DFT results

## ordered Sn0.5Si0.125Ge0.375 (No. 25)
DFT-HSE06 results
calculated E_g: 0.00 eV

## NbW3Se6Te2 (No. 187), -1.6% [1-100] uniaxial strain
PBEsol+DMFT results
calculated E_g: 0.00 eV

## In2CdS4 (No. 227)
DFT-PBEsol results
calculated E_g: 1.17 eV
observed: band gap = 2.2 eV (single crystal, 0 K, electrical measurements)

## Fe2Pd (P-3m1), on the lattice of Fe2Ni
PBEsol+DMFT results
calculated E_g: 0.00 eV

## Na4TeO5 (No. 79), -0.5% isotropic strain within the (110) plane
DFT-HSE06 results
calculated E_g: 3.60 eV

## HfGeO4 (No. 12)
vdW-DF3-opt2 results
calculated E_g: 3.47 eV

## In2BiSe (No. 74)
DFT-r2SCAN results
calculated E_g: 0.00 eV

## MgPbS2 (No. 26), fixed MgHgS2 cell
DD-RSH-CAM results
calculated E_g: 1.45 eV